First-principles data

Calculations on a neutral vacancy on the As sublattice (V$_{As}$) in KCaAs (space group P4/nmm) (24-atom supercell) with DFT-HSE06 yield a theoretical largest eigenvalue gap in the neighborhood of the Fermi level of 0.604 eV, a theoretical ε(lowest unoccupied) − ε(highest occupied) of 0.399 eV, a total spin moment per cell of 1 μ_B and a maximum local spin moment of 0.031 μ_B.

With rev-vdW-DF2, we obtain for a Fe-for-Mn substitution (Fe$_{Mn}$) in CdMnBr$_{4}$ (space group R$\bar{3}$m) (1 out of 4) (remark: doubtful) a theoretical largest eigenvalue gap in the neighborhood of the Fermi level of 0.573 eV.

With ωB97X, we obtain for a neutral native Ge interstitial (Ge$_{i}$) in SrGeN$_{2}$ (space group P2$_{1}$/c) (32-atom supercell) a theoretical largest eigenvalue gap in the neighborhood of the Fermi level of 7.868 eV and a theoretical ε(lowest unoccupied) − ε(highest occupied) of 7.868 eV.

Calculations on F substituting for O (4-fold site) in KCrS2O8 (space group P-3) (1 in 24) with evGW0@r2SCAN yield a theoretical largest eigenvalue gap in the neighborhood of the Fermi level of 3.434 eV.

Calculations on a Ni-for-Zn substitution (Ni$_{Zn}$) in chalcopyrite zinc germanium arsenide (doped with 6.25% nickel) with LC-ωPBE (remark: doubtful) yield a theoretical largest eigenvalue gap in the neighborhood of the Fermi level of 4.790 eV, a theoretical ε(lowest unoccupied) − ε(highest occupied) of 4.790 eV and a total spin moment per cell of 2 μ_B. When undoped ZnGeAs2 (I-42d) is measured, the band gap is 1.15 eV.

With TM, we obtain for a Sb-for-Pb substitution (Sb$_{Pb}$) (8-fold site) in Cs$_{3}$RbCd$_{2}$Pb$_{2}$ (space group Pm) (1 out of 8) a theoretical largest eigenvalue gap in the neighborhood of the Fermi level of 0.217 eV and a theoretical ε(lowest unoccupied) − ε(highest occupied) of 0.000 eV.

With DFT-HSE06, we obtain for Hg$_{2}$Zn$_{5}$Se$_{2}$Te$_{5}$ (space group P1) a theoretical largest eigenvalue gap in the neighborhood of the Fermi level of 1.142 eV and a theoretical ε(lowest unoccupied) − ε(highest occupied) of 1.142 eV.

With DFT-HSE06, we obtain for Cd substituting for Zn (site 1 of 2) in MgZn3Te4 (space group Amm2) (16.7% Cd) a theoretical largest eigenvalue gap in the neighborhood of the Fermi level of 2.053 eV and a theoretical ε(lowest unoccupied) − ε(highest occupied) of 2.053 eV. In experiments on undoped MgZn3Te4 (alloy, F-43m), the band gap is 2.4 eV (UV-vis-NIR transmittance).

With r2SCAN+rVV10, we obtain for a Ge-for-O substitution (Ge$_{O}$) (2-fold site) in copper metasilicate (space group Pmma) (1 out of 24) (remark: not the ground state) a theoretical largest eigenvalue gap in the neighborhood of the Fermi level of 0.462 eV and a theoretical ε(lowest unoccupied) − ε(highest occupied) of 0.462 eV. Experiment gives undoped CuSiO3 (dehydrated dioptase, R-3) a band gap of 3.52 eV (powder, 300 K, UV-VIS reflectance).

With LAK, we obtain for Ta substituting for Ti in LiNbO3-type MgTiO3 (space group R3c) (1 in 8) a theoretical largest eigenvalue gap in the neighborhood of the Fermi level of 3.952 eV and a theoretical ε(lowest unoccupied) − ε(highest occupied) of 0.000 eV. As measured, undoped MgTiO3 (geikielite, R-3) has a band gap of 3.7 eV.

With HLE16, we obtain for Rh substituting for Si in ilmenite-type ZnSiO3 (space group R-3) (1 in 8) a theoretical largest eigenvalue gap in the neighborhood of the Fermi level of 2.380 eV and a theoretical ε(lowest unoccupied) − ε(highest occupied) of 0.000 eV.

With DFT (LDA), we obtain for MgAgCl$_{3}$ (space group R$\bar{3}$) a theoretical largest eigenvalue gap in the neighborhood of the Fermi level of 2.671 eV and a theoretical ε(lowest unoccupied) − ε(highest occupied) of 2.671 eV.

Calculations on a Mn-for-Sc substitution (Mn$_{Sc}$) (site 2 of 2) in Sc$_{2}$PbHfO$_{6}$ (space group R3) (1 out of 8) with DFT-HSE06 (remark: doubtful: the run may have ended in a false, metastable or unconverged electronic or spin state) yield a theoretical largest eigenvalue gap in the neighborhood of the Fermi level of 3.078 eV, a theoretical ε(lowest unoccupied) − ε(highest occupied) of 3.078 eV, a total spin moment per cell of 2 μ_B and a maximum local spin moment of 1.964 μ_B.

With DFT-HSE06, we obtain for a Sn-for-Bi substitution (Sn$_{Bi}$) in Mg$_{2}$ScBiO$_{6}$ (space group R3) (1 out of 4) a theoretical largest eigenvalue gap in the neighborhood of the Fermi level of 3.028 eV, a theoretical ε(lowest unoccupied) − ε(highest occupied) of 0.191 eV, a total spin moment per cell of 1 μ_B and a maximum local spin moment of 0.197 μ_B.

Calculations on a Mg-for-W substitution (Mg$_{W}$) in tetragonal barium tungstate (doped with 25% magnesium) with AM05 yield a theoretical largest eigenvalue gap in the neighborhood of the Fermi level of 2.966 eV and a theoretical ε(lowest unoccupied) − ε(highest occupied) of 0.000 eV.

With DFT-HSE06, we obtain for LuCuO$_{3}$ (space group Pnma) a theoretical largest eigenvalue gap in the neighborhood of the Fermi level of 1.707 eV and a theoretical ε(lowest unoccupied) − ε(highest occupied) of 1.707 eV.

With DFT-r2SCAN, we obtain for Se substituting for S (site 2 of 3) in La3AgSnS7 (space group P63) (1 in 14) a theoretical largest eigenvalue gap in the neighborhood of the Fermi level of 2.329 eV and a theoretical ε(lowest unoccupied) − ε(highest occupied) of 2.329 eV.

With DFT-PBEsol, we obtain for a neutral vacancy on the Sb sublattice (V$_{Sb}$) in Ba$_{2}$LuSbO$_{6}$ (space group Fm$\bar{3}$m) (40-atom supercell) a theoretical largest eigenvalue gap in the neighborhood of the Fermi level of 3.338 eV and a theoretical ε(lowest unoccupied) − ε(highest occupied) of 0.000 eV.

With DFT-PBEsol, we obtain for a N-for-O substitution (N$_{O}$) (4-fold site) in BaCaRu$_{2}$O$_{8}$ (space group P$\bar{1}$) (1 out of 24) a theoretical largest eigenvalue gap in the neighborhood of the Fermi level of 0.229 eV and a theoretical ε(lowest unoccupied) − ε(highest occupied) of 0.229 eV.

Calculations on an As-for-Se substitution (As$_{Se}$) (site 1 of 2) in a sheet of ZrSe$_{2}$I$_{2}$ (1 out of 12) with DFT-HSE06 yield a theoretical largest eigenvalue gap in the neighborhood of the Fermi level of 1.069 eV, a theoretical ε(lowest unoccupied) − ε(highest occupied) of 1.069 eV, a total spin moment per cell of 1 μ_B and a maximum local spin moment of 0.198 μ_B.

With N12-SX, we obtain for RbLaMo2O8 (space group P4/nnc) a theoretical largest eigenvalue gap in the neighborhood of the Fermi level of 5.723 eV and a theoretical ε(lowest unoccupied) − ε(highest occupied) of 5.723 eV.

Calculations on Ge substituting for Al in InGa2AlSb4 (space group I-4) (1 in 4) with DFT-HSE06 yield a theoretical largest eigenvalue gap in the neighborhood of the Fermi level of 0.321 eV and a theoretical ε(lowest unoccupied) − ε(highest occupied) of 0.000 eV.

Calculations on InGa$_{7}$N$_{8}$ (space group Pm) with DFT (LDA) yield a theoretical largest eigenvalue gap in the neighborhood of the Fermi level of 1.404 eV and a theoretical ε(lowest unoccupied) − ε(highest occupied) of 1.404 eV.

With DFT-HSE06, we obtain for neutral Pb on the Br site (Pb$_{Br}$) (next to 3 Pb) in a sheet of CaPb$_{2}$Br$_{6}$ (27-atom supercell) a theoretical largest eigenvalue gap in the neighborhood of the Fermi level of 1.597 eV, a theoretical ε(lowest unoccupied) − ε(highest occupied) of 1.270 eV, a total spin moment per cell of 1 μ_B and a maximum local spin moment of 0.329 μ_B.

With DFT-PBEsol, we obtain for Si substituting for As (site 2 of 5) in In4Al3P2As5 (space group P1) (1 in 10) a theoretical largest eigenvalue gap in the neighborhood of the Fermi level of 0.549 eV and a theoretical ε(lowest unoccupied) − ε(highest occupied) of 0.000 eV.

With sX-LDA, we obtain for LiCd$_{2}$AlSe$_{4}$ (space group I$\bar{4}$) a theoretical largest eigenvalue gap in the neighborhood of the Fermi level of 2.481 eV and a theoretical ε(lowest unoccupied) − ε(highest occupied) of 2.481 eV.

With optB86b-vdW, we obtain for SnI$_{2}$O$_{6}$F$_{2}$ (space group P2$_{1}$) a theoretical largest eigenvalue gap in the neighborhood of the Fermi level of 3.498 eV and a theoretical ε(lowest unoccupied) − ε(highest occupied) of 3.498 eV. As measured, it has a band gap of 4.08 eV.

With DFT-HSE06, we obtain for a neutral Al vacancy (site 5 of 6) in ScGaAl6N8 (space group Pm) (32-atom cell) a theoretical largest eigenvalue gap in the neighborhood of the Fermi level of 1.910 eV, a theoretical ε(lowest unoccupied) − ε(highest occupied) of 1.140 eV, a total spin moment per cell of 3 μ_B and a maximum local spin moment of 0.649 μ_B.

Calculations on Sn substituting for Bi in Cs2LiBi (space group Cmcm) (1 in 8) with DFT-r2SCAN yield a theoretical largest eigenvalue gap in the neighborhood of the Fermi level of 0.435 eV and a theoretical ε(lowest unoccupied) − ε(highest occupied) of 0.435 eV.

With DFT-HSE06, we obtain for a neutral native Cu interstitial (Cu$_{i}$) in NaSrCuF$_{6}$ (space group P312) (27-atom supercell) (remark: doubtful) a theoretical largest eigenvalue gap in the neighborhood of the Fermi level of 2.551 eV.

With DFT-HSE06, we obtain for Bi substituting for Cd (site 3 of 3) in Cd3HgSeTe3 (space group P1) (1 in 12) a theoretical largest eigenvalue gap in the neighborhood of the Fermi level of 0.769 eV and a theoretical ε(lowest unoccupied) − ε(highest occupied) of 0.000 eV.

Calculations on V substituting for Ge in post-perovskite MgGeO3 (space group Cmcm) (1 in 6) with DD-RSH-CAM yield a theoretical largest eigenvalue gap in the neighborhood of the Fermi level of 5.679 eV, a theoretical ε(lowest unoccupied) − ε(highest occupied) of 5.679 eV, a total spin moment per cell of 1 μ_B and a maximum local spin moment of 0.891 μ_B. As measured, undoped MgGeO3 (Pbca) has an optical gap of 5.68 eV (polycrystal, 295 K, diffuse reflectance).